Calculations on the Y5CuGa4(1 0 1) surface in P4/mmm, No. 123 (d_slab = 10.2 Å) with HSE06 (remark: doubtful: it includes the strain energy of another functional's geometry) yield a surface energy σ of 1.39 J/m².
With AM05, we obtain for the L21 Ni2MnIn(1 1 0) surface (d_slab = 4.2 Å) (remark: doubtful: it includes the strain energy of another functional's geometry) a surface energy σ of 1.80 J/m².
Calculations on Mo_W in orthorhombic tungsten hemicarbide (1 in every 16 substituted) with r2SCAN+rVV10 yield a ΔE_sub of -0.24 eV.
With r²SCAN, we obtain for S_O in La4Cu2O in I4/mmm, No. 139 (1 in every 5 substituted) a length of lattice vector a of 5.096 Å, a cell length c of 14.31 Å, an average bond length at the dopant site (6 nearest neighbors) of 2.783 Å and a volumetric strain based on volume per atom of 3.827 %.
Calculations on a neutral As vacancy (site 2 of 2) in Ca8As5S in I-4 (28-atom cell, from the pure elements) with PBEsol yield a formation enthalpy of 1.59 eV.
Calculations on the SrAc2S2H4(1 0 0) surface in I4/mmm, No. 139 (d_slab = 4.2 Å) with HSEsol yield a theoretical direct gap Eg,dir of 3.089 eV.
Calculations on Sc4AsTe4 in I4/m, No. 87 with PBEsol yield a V/N of 25.6 A^3/atom.
With r²SCAN, we obtain for CaY2HfP4 in P2/m, No. 10 a mean density of states in a window of roughly ±0.4 eV centred on EF of 0.125 states/eV per atom.
Calculations on the (100) surface of IrCo2Pt in P4/nmm (5.6 Å film) with HSE06 (remark: doubtful: the result may owe much to the strain of another method's geometry) yield a largest single-site spin moment (m_max) of 2.491 μB.
Calculations on the Ge2STe(1 0 0) surface in P2_1/m, No. 11 (d_slab = 11.5 Å) with r²SCAN yield an EA of 3.53 eV.
Calculations on Ta3Nb3Co4Cu2 in I4/mmm, No. 139 with BEEF-vdW (remark: doubtful: it includes the strain energy of another functional's geometry) yield an E_f of 0.01 eV/atom.
Calculations on the Ti2TaMo2(0001) surface in R-3m, No. 166 (d_slab = 4.6 Å) with HISS+SOC yield a theoretical band gap of 0.00 eV.
With r²SCAN, we obtain for Va_Nb⁰ (site 4 of 7) in TaNb15 in Cmmm, No. 65 (32-atom host supercell) a mean radial displacement of the defect's first coordination shell (positive outward) of -0.082 Å and a largest host-atom relaxation distance of 0.109 Å.
In the lab, undoped SnS2 (P-3m1) shows a band gap of 2.28 eV (single crystal, XPS and inverse photoemission). With r2SCAN+rVV10, we obtain for substitutional Re on the Sn site in 2H-stannic sulfide (substituted fraction x = 1/9) a theoretical largest gap near EF of 0.610 eV and a theoretical HOMO-LUMO gap of 0.610 eV.
Calculations on the Sr3Cu2O5(0 1 0) surface in Immm, No. 71 (d_slab = 5.9 Å) with HSE06 (remark: doubtful: it includes the strain energy of another functional's geometry) yield a surface energy σ of 0.98 J/m².
Calculations on the (100) surface of Mg4Bi2N in I4/mmm (10.9 Å film) with PBEsol yield a work function of 4.11 eV.
With r²SCAN, we obtain for Sc substituting for Pb (site 2 of 2) in LiTlPb2O6 in R3 (1 in 8) a length of lattice vector a of 5.566 Å, a cell length c of 14.61 Å, an average bond length at the dopant site (6 nearest neighbors) of 2.138 Å and a volumetric strain based on volume per atom of -1.001 %.
With r²SCAN, we obtain for Ti_Sc (8-fold site) in Sc3Zn2In in P4/mmm, No. 123 (1 in every 12 substituted) a ΔE_sub of 0.46 eV.
With PBE0-1/3, we obtain for Te_S⁰ (site 2 of 2) in Zn4S3Te in Amm2, No. 38 (32-atom host supercell) a theoretical largest gap near EF of 3.014 eV and a theoretical HOMO-LUMO gap of 3.014 eV.
With r²SCAN, we obtain for Va_S⁰ (site 4 of 4) in Pb4Sn3S4Se3 in Cm, No. 8 (42-site supercell, all Δμ = 0 relative to the elemental phases) a formation enthalpy of 2.51 eV.
Calculations on Cu_Co in CoPtNi2Al2 in P4mm, No. 99 (1 in every 4 substituted) with PBEsol yield a ΔE_sub of 0.05 eV.
With r2SCAN+rVV10, we obtain for Hf2NiAsP in P6_3/mmc, No. 194 a theoretical band gap of 0.00 eV.
With r²SCAN, we obtain for S_N (next to 2 Hf, 2 Ti and 2 Zr) in HfZr2TiN2 in Amm2, No. 38 (1 in every 8 substituted) a mean density of states in a window of roughly ±0.4 eV centred on EF of 0.449 states/eV per atom.
Calculations on the MgCd2S3(1 0 0) surface in Cmc2_1, No. 36 (d_slab = 6.1 Å) with r2SCAN+D3(BJ) yield an EA of 3.58 eV.